Simulation summary

monoclinic NbSnS₃Se (Cm), 2D sheet, 1-layer-thick film | r2SCAN+D3(BJ) | energy of cleavage 0.3 J m⁻²
trigonal MoVS₂Te₂ (P3m1), neutral Mo on the vanadium site (Mo(V)), periodic cell with 24 atoms | LDA | M_tot per cell 1.339 μ_B | largest atomic spin magnetic moment 0.329 μ_B
tetragonal CuSnO₂ (P4mm), 2D sheet, N = 2 layers | GGA-PBEsol (remark: doubtful) | density of states N(E) averaged over approximately E_F ± 0.2 eV 0.332 states/eV per atom
monoclinic Ru₂TeSe₃ (P2₁) | GGA-PBEsol | arithmetic mean of the Voigt and Reuss shear moduli 94.31 GPa | aggregate Young's modulus Y (VRH) 233.9 GPa | highest zone-center phonon frequency of the computed cell 280.2 cm⁻¹ | mixing enthalpy with respect to Pa3̄ RuTe₂ and Pa3̄ RuSe₂ 31.61 meV per atom | ν_H 0.240 | v_L (polycrystal) 5.685 km s⁻¹
monoclinic Ga₂AlPAs₂ (Pm) | HSE06@PBE | calculated energy gap 1.9 eV
CsCl-type MnV | GGA-PBEsol | density of states N(E) averaged over approximately E_F ± 0.4 eV 0.511 states/eV per atom
tetragonal ScTaGe₂Te₂ (P4mm), neutral interstitial Te (Teᵢ), periodic cell with 24 atoms | GGA-PBEsol | density of states N(E) averaged over approximately E_F ± 0.4 eV 0.399 states/eV per atom
fcc iron (Fm3̄m) | revPBE (remark: not the ground state) | average volume per atom 11 Å3/atom [experiment: volume = 11.89 Å³/atom (diffraction)]
(010)-oriented FeB-type titanium monosilicide surface, 3.6-Å-thick slab | PW91 | density of states N(E) averaged over approximately E_F ± 0.2 eV 0.853 states/eV per atom
monoclinic Ge₂STe (Pm), neutral Te vacancy (V(Te)), periodic cell with 32 atoms | GGA-PBE (remark: doubtful: the k-points may have missed a band edge, or a crossing of bands) | calculated max. energy gap near E_F 0.218 eV | calculated HOMO-LUMO energy gap ΔE_HL 0.218 eV
TiWRuCu (P4mm), (110) surface, 4.4 Å film | r²SCAN | density of states N(E) averaged over approximately E_F ± 0.2 eV 0.860 states/eV per atom
monoclinic NiPt₂Fe₃ (C2/m) | GGA-PBE | volumetric mass density 12.87 g/cm³ | mean nearest-neighbour (NN) spacing 2.622 angstrom | a 4.610 angstrom | lattice parameter b 7.990 angstrom | lattice parameter c 4.580 angstrom | conventional-cell β 109.5 deg
monoclinic Nb₃Co₈ (C2/m) | LDA | magnetic moment per atom 0.4 μ_B/atom
Sn3GeTe4 (R3m), neutral Ge vacancy, 32-atom cell, from the pure elements | GGA-PBEsol | formation energy E_f 0.5 eV
AgGaSeTe (P3m1) | GGA-PBEsol | calculated energy gap 0.0 eV
TaWS2Se2 (Pm), sheet, 2 layers | PBE+D3(BJ) | energy of cleavage 0.6 J m⁻²
monoclinic Pt₂SSe₃ (P2/m), 2D sheet, N = 2 layers | r2SCAN+rVV10 (remark: doubtful) | density of states N(E) averaged over approximately E_F ± 0.2 eV 0.101 states/eV per atom
tetragonal CsRbCl₂ (P4/mmm), Se replacing Cl (Se(Cl)), 1/16 substitution | PW91 (remark: doubtful: it includes the strain energy of another functional's geometry) | energy of substitution 3.4 eV
tetragonal BeZnO₂ (I4̄2d), Au replacing Zn (Au(Zn)), 1/10 substitution | GGA-PBEsol | calculated max. energy gap near E_F 1.276 eV | calculated HOMO-LUMO energy gap ΔE_HL 0.227 eV
Pb2Ge2Se2STe3 (Cm) | r²SCAN | calculated energy gap 0.0 eV
orthorhombic antimony(III) telluride (Immm) | LDA | density of states N(E) averaged over approximately E_F ± 0.2 eV 0.628 states/eV per atom
Ga2Se2S (P1) | PBE+D4 | electron effective mass m* 0.16 m_0
(010)-oriented orthorhombic ZrTiSi₄ surface (Amm2), 5.4-Å-thick slab | GGA-PBE | density of states N(E) averaged over approximately E_F ± 0.2 eV 0.795 states/eV per atom
cubic SrF2 (Fm-3m) | LAK | calculated minimum direct band gap 7.485 eV